Calculated properties

Q: What does DFT-r2SCAN give for Th(SeO3)2 (space group Pnnm)?
A: The formation energy per atom is -1.92 eV/atom.

Task: estimate the r2SCAN+U result for β-titanium(III) chloride (space group P63/mcm).
Answer: formation energy per atom -1.86 eV/atom
In the lab, TiCl3 (phase not stated) shows a formation enthalpy of -172.3 kcal/mol (298 K, reduction equilibria).

Q: What does DFT-r2SCAN give for rhombohedral holmium oxyfluoride?
A: The formation energy per atom is -4.25 eV/atom.
In experiments on it, the formation enthalpy is -1220 kJ/mol (powder, 298 K, oxide melt drop solution calorimetry).

Q: What does DFT-r2SCAN give for SrO (space group P63/mmc)?
A: The formation energy per atom is -2.93 eV/atom.
In the lab, SrO (Fm-3m) shows a formation enthalpy of -590.4 kJ/mol (298 K).

Task: estimate the DFT-r2SCAN result for Li5GeN3 (space group C2221).
Answer: formation energy per atom -0.60 eV/atom

Task: estimate the DFT-r2SCAN result for NaTiO2 (space group I41/amd).
Answer: formation energy per atom -2.58 eV/atom

Task: estimate the DFT-PBE result for Ba(OCN)2 (space group P21/m).
Answer: formation energy per atom -1.16 eV/atom

Q: What does DFT-r2SCAN give for YGaAl (space group P-6m2)?
A: The formation energy per atom is -0.66 eV/atom.

Task: estimate the DFT-PBE result for HfTaRu2Sb2 (space group I-42d).
Answer: formation energy per atom -0.42 eV/atom

Q: What does r2SCAN+rVV10 give for CuHgSbSe2S (space group Cmc21)?
A: The formation energy per atom is -0.19 eV/atom.

Q: What does DFT-r2SCAN give for GeP2 (space group C2/m)?
A: The formation energy per atom is -0.02 eV/atom.

Q: What does DFT-r2SCAN give for Mn2Be4As2Te3 (space group I-4m2)?
A: The formation energy per atom is -0.38 eV/atom.

Task: estimate the DFT-r2SCAN result for zinc tantalate (ZnTa2O6) (space group P21/c) (nonmagnetic calculation).
Answer: formation energy per atom -2.77 eV/atom

Q: What does r2SCAN+rVV10 give for MnGaI (space group P-3m1)?
A: The formation energy per atom is -0.28 eV/atom.

Q: What does DFT-r2SCAN give for LiW2BO8 (space group P2)?
A: The formation energy per atom is -2.36 eV/atom.

Task: estimate the DFT-PBE result for CuGaF6 (space group R-3).
Answer: formation energy per atom -1.93 eV/atom